## K₃Cr₄S₈ in R3̄m
r²SCAN results
mean atomic volume: 20.6 Å^3/atom

## TiRh₃H in Pm3̄m
r²SCAN results
mean atomic volume: 11.6 Å^3/atom

## CH₂NCl₅ in P2₁/m
r²SCAN+D4 results
mean atomic volume: 19.7 Å^3/atom

## Ta₂WAu₂ in I4/mmm, NM calculation
r²SCAN results
mean atomic volume: 17.1 Å^3/atom

## SrTaSbO₆ in P6̄c2
r²SCAN results
mean atomic volume: 14.6 Å^3/atom

## Ti5Sn2S12 in P2/m, no spin
r²SCAN+rVV10 results
mean atomic volume: 21.4 Å^3/atom

## BeCrO4 in I-4
r²SCAN results
mean atomic volume: 14.8 Å^3/atom

## Li₃ZrZn₄ in I4̄2d
r²SCAN results
mean atomic volume: 15.0 Å^3/atom

## Tl₄CuO₂I₂ in Ibam
r²SCAN results
mean atomic volume: 30.1 Å^3/atom

## Sr₂FeTaO₆ in I4/m
PBE results
mean atomic volume: 12.8 Å^3/atom
experiment: Sr2FeTaO6 (P21/c): volume = 12.57 Å³/atom (diffraction)

## copper oxysulfate in Fddd
HSE06 results
mean atomic volume: 11.2 Å^3/atom
experiment: Cu2O(SO4) (C2/m): volume = 11.94 Å³/atom (diffraction)

## Ti3AlB2 in Pmmm
r²SCAN results
mean atomic volume: 12.4 Å^3/atom

## Y3HgN in Pm-3m
r²SCAN results
mean atomic volume: 22.0 Å^3/atom

## MgPtO3 in R-3
r²SCAN results
mean atomic volume: 10.7 Å^3/atom

## KLi₃I₄ in I4̄2m
r²SCAN results
mean atomic volume: 35.1 Å^3/atom

## Sr2MnGeO6 in Fm-3m
r²SCAN+U results
mean atomic volume: 11.0 Å^3/atom

## kappa-phase Hf₉Re₄Co
r²SCAN results
mean atomic volume: 19.0 Å^3/atom

## BaBiF₆ in Cmme
PBEsol results
mean atomic volume: 16.1 Å^3/atom

## Cs₃IO(IO₃)₂ in P1
r²SCAN+rVV10 results
mean atomic volume: 22.5 Å^3/atom

## Hf₃Nb₆Se in Cmcm
r²SCAN+rVV10 results
mean atomic volume: 18.8 Å^3/atom

## K2Ni(PO4)(OH) in P21/m
r²SCAN results
mean atomic volume: 13.4 Å^3/atom

## HgCo₂O₄ in Pmma
PBE results
mean atomic volume: 13.4 Å^3/atom

## KBiGeS4 in P21/c
r²SCAN+rVV10 results
mean atomic volume: 25.8 Å^3/atom
experiment: volume = 26.33 Å³/atom (93 K, diffraction)

## PbF₃ in R3̄
PBE results
mean atomic volume: 15.0 Å^3/atom